First-principles data

indium monoantimonide / optB88-vdW / volume: 36.1 Å³ per atom [measured: volume = 34.12 Å³/atom (diffraction)]
KV₄O₁₀ (Cmcm, no. 63) / PBE+D3 (remark: without LO-TO splitting) / top optical phonon: 1047 cm⁻¹